Calculated properties

W<sub>3</sub>Nb [Cmcm, no. 63] (constrained to the Ta<sub>3</sub>Nb lattice) was studied in DFT (r2SCAN) (remark: doubtful), where its density of states N(E) averaged over approximately E<sub>F</sub> ± 0.2 eV equals 0.352 states/eV per atom. Mg3La4Ge [P4/mmm] (+1.5% biaxial strain in the (110) plane, other dimensions held) was studied in hybrid DFT (HSE06), where its calculated bandgap equals 0.0 eV. Within hybrid DFT (HSE06), RbGdSeS [P2/m, no. 10] (constrained to the CsGdSeS lattice) is found to have a bulk modulus B of 29 GPa. Bi<sub>2</sub>PbO<sub>5</sub> [Cmc2<sub>1</sub>, no. 36] (constrained to the Bi<sub>2</sub>GeO<sub>5</sub> lattice) was studied in DFT (r2SCAN), where its average nearest-neighbour interatomic distance equals 2.116 Å and its average nearest-neighbor distance at the 4-coordinate Pb site equals 2.072 Å. VPt2Al4 [R-3m] (+1% uniaxial strain along [1-100]) was studied in DFT (r2SCAN) (remark: not the ground state), where its density of states N(E) averaged over approximately E<sub>F</sub> ± 0.4 eV equals 0.392 states/eV per atom, its E<sub>strained</sub> − E<sub>unstrained</sub> equals 1.133 meV/atom and its applied uniaxial stress (σ > 0 for tension) equals 2.356 GPa. In2Ga3P4As [Cm] (at 4 GPa) was studied in hybrid DFT (HSE06), where its first-shell Ga bond distance (max.) equals 2.412 Å and its ΔV/V<sub>0</sub> equals -4.617 %. Within rVV10, C<sub>6</sub>H<sub>18</sub>Cl<sub>2</sub>N<sub>2</sub>Pd [C2/m, no. 12] is found to have a V/N of 9 Å^3/atom. In the lab, it shows a volume of 9.79 Å³/atom (diffraction). Within PET-OMAD-S (machine-learned potential), Ti<sub>6</sub>CuRhPt<sub>4</sub> [Cmmm, no. 65] is found to have a V/N of 15 Å^3/atom. PdB [I4<sub>1</sub>/amd, no. 141] was studied in r2SCAN-L (remark: doubtful: it includes the strain energy of another functional's geometry), where its formation enthalpy equals 0.1 eV per atom. Sc<sub>4</sub>CuZnGa<sub>2</sub> [R-3m, no. 166] was studied in DFT (PBEsol), where its formation enthalpy equals -0.5 eV per atom. Within vdW-DF-cx, TaS<sub>2</sub> [R-3m, no. 166] (P = 4 GPa) is found to have a V/N of 18 Å^3/atom. Measurements on TaS2 (Fmm2) at ambient pressure find a volume of 35.06 Å³/atom (diffraction). NiTiO<sub>3</sub> [R32, no. 155] (R32 site ordering, fraction of unlike pairs = 88%) was studied in hybrid DFT (HSE06) (remark: not the ground state; doubtful: it includes the strain energy of another functional's geometry), where its formation enthalpy equals -2.5 eV per atom. Experiment gives NiTiO3 (R-3) a formation enthalpy of -1201 kJ/mol, or -2.4904 eV/atom (298 K). Within r2SCAN+rVV10, Sr3Pt [P6322] (remark: doubtful: the average over energy may be far from the value at the Fermi level itself, and can even change the other way) is found to have a density of states N(E) averaged over approximately E<sub>F</sub> ± 0.2 eV of 0.563 states/eV per atom. La3RuSi [Pm-3m] was studied in DFT (r2SCAN), where its density of states N(E) averaged over approximately E<sub>F</sub> ± 0.2 eV equals 0.492 states/eV per atom, its G<sub>VRH</sub> equals 27.33 GPa, its Young's modulus (Voigt–Reuss–Hill average) equals 70.95 GPa, its c<sub>11</sub> equals 104.2 GPa, its c<sub>12</sub> equals 35.65 GPa and its c<sub>44</sub> equals 23.47 GPa. Within hybrid DFT (HSE06), Ga<sub>2</sub>Sb<sub>2</sub>Se<sub>3</sub>Te<sub>3</sub> [Imm2, no. 44] (remark: doubtful: it includes the strain energy of another functional's geometry) is found to have a formation enthalpy of -0.1 eV per atom. FePt<sub>5</sub> [Cmmm, no. 65] was studied in DFT (PBEsol), where its net magnetic moment μ equals 0.7 Bohr magnetons per atom.